First-principles data

DFT (LDA) run on TiW (#65) (remark: doubtful: it includes the strain energy of another functional's geometry) finished: ΔE vs. Fd-3m order = 15.84 meV atom⁻¹
PET-MAD-S 1.6 (machine-learned potential) run on RaSr2PdO5 (#71), +1.6% strain applied along the [010] axis finished: strain energy per atom = 1.951 meV atom⁻¹, stress along the uniaxial loading direction (positive for tension) = 2.489 GPa
DFT-r2SCAN run on C3H9ClSi (#11) finished: effective mass of electrons = 0.54 m_0
DFT-HSE06 run on PbZrO3 (#11), +1.2% strain applied along the [010] axis finished: calculated band-gap energy = 3.92 eV
DFT-HSE06 run on ZnMnAsO (#129), moments alternating up-down-up-down finished: largest local spin magnetic moment μ_spin = 4.167 Bohr magnetons
DFT-PBEsol run on BaCuSbTe3 (#11) finished: effective mass of electrons = 0.19 m_0
DFT-HSE06 run on IrYF6 (#148) finished: formation energy = -2.93 eV atom⁻¹
PET-OMat-S (machine-learned potential) run on CaMgSb (#139) finished: average volume per atom = 27.0 Å³ per atom
MACE-MPA-0 (machine-learned potential) run on ScNi2Ga (#63) finished: lowest optical phonon frequency at Γ (imaginary shown as negative) = 80.22 1/cm
AM05 run on TiIn2AlO6 (#146) finished: net spin moment = 0.08 Bohr magnetons per atom
r2SCAN+D3(BJ) run on Hf2Sn3S6Se4 (#156), under 3 GPa finished: effective mass of electrons = 0.51 m_0
DFT-PBEsol run on Ba2Li6In (#164), +3% strain along the [0001] axis, no transverse cell relaxation finished: calculated band-gap energy = 0.00 eV
DFT-r2SCAN run on YWF6 (#225), +0.5% (001) biaxial strain finished: D_calc = 4.245 g/cm3, avg. NN distance rNN = 2.063 Å, minimum distance from Y to its nearest neighbors = 2.172 Å, maximum first-shell Y–neighbour separation r_max = 2.185 Å, (001) out-of-plane strain = -0.087 %
DFT-PBEsol run on Y4C3 (#220), under 3 GPa finished: average volume per atom = 16.3 Å³ per atom
DFT-r2SCAN run on PbLaN (P4/nmm) finished: formation energy = -0.87 eV atom⁻¹
DFT-PBEsol run on CrVO4-type GaPO4 (#63) finished: average volume per atom = 10.4 Å³ per atom [expt.: GaPO4 (P3121): volume 12.74 Å³/atom (293 K, diffraction)]
r2SCAN+SOC run on Ba2AlO4 (#139) finished: density of states N(E) averaged over approximately EF ± 0.2 eV = 1.023 states/eV per atom
DFT-HSE06 run on hexagonal Pd2Si, -2% (11-20) biaxial strain finished: average volume per atom = 13.8 Å³ per atom [expt.: unstrained Pd2Si (P-62m): volume 13.94 Å³/atom (diffraction)]
DFT-r2SCAN run on Mo3RuIrPt (#38), +1.2% strain applied along the [001] axis finished: cell parameter a = 8.929 Å, b lattice parameter = 2.746 Å, lattice constant c = 14.63 Å, D_calc = 14.38 g/cm3, avg. NN distance rNN = 2.729 Å, minimum distance from Pt to its nearest neighbors = 2.746 Å
LAK run on thortveitite (Sc2Si2O7) (#12) finished: formation energy = -3.50 eV atom⁻¹
DFT (LDA) run on TaTi2Si3C6 (#156) finished: formation energy = 0.00 eV atom⁻¹
DFT-r2SCAN run on Y5NiSe4 (#87), biaxially strained by +2.4% in the (001) plane, cell otherwise fixed finished: calculated band-gap energy = 0.00 eV
DFT (LDA) run on Pt4Co4Ge (I4/mmm) finished: average volume per atom = 12.6 Å³ per atom
AM05 run on MnPd2Pt9 (#123), fixed MnCo2Pt9 cell (remark: doubtful) finished: net spin moment = 0.35 Bohr magnetons per atom
OFR2 run on TcCuF6 (#148), +0.75% (0001) biaxial strain (remark: doubtful: the average over energy may be far from the value at the Fermi level itself, and can even change the other way) finished: density of states N(E) averaged over approximately EF ± 0.2 eV = 1.498 states/eV per atom
DFT-r2SCAN run on ZnS (#186) finished: average volume per atom = 19.6 Å³ per atom [expt.: volume 19.78 Å³/atom (16-layer polytype, diffraction)]
WC run on Hf4Ru3Co (#47), +1% (001) biaxial strain finished: net spin moment = 0.07 Bohr magnetons per atom
optB86b-vdW run on NiPdIn2 (#47), Pmmm-ordered (remark: doubtful: it includes the strain energy of another functional's geometry) finished: formation energy = -0.29 eV atom⁻¹
DFT-PBEsol run on NaC9H7O7 (P-1), -1.5% uniaxial strain along [001], other dimensions held (remark: doubtful) finished: effective mass of electrons = 7.94 m_0
DFT-HSE06 run on SrCaPb2Te4 (#74) finished: average volume per atom = 35.1 Å³ per atom
DFT-r2SCAN run on YPd6Sb (#123), -2.4% strain applied along the [001] axis finished: strain averaged over the two transverse directions = 0.971 %
DFT-r2SCAN run on ZrTiVS6 (#8) finished: net spin moment = 0.11 Bohr magnetons per atom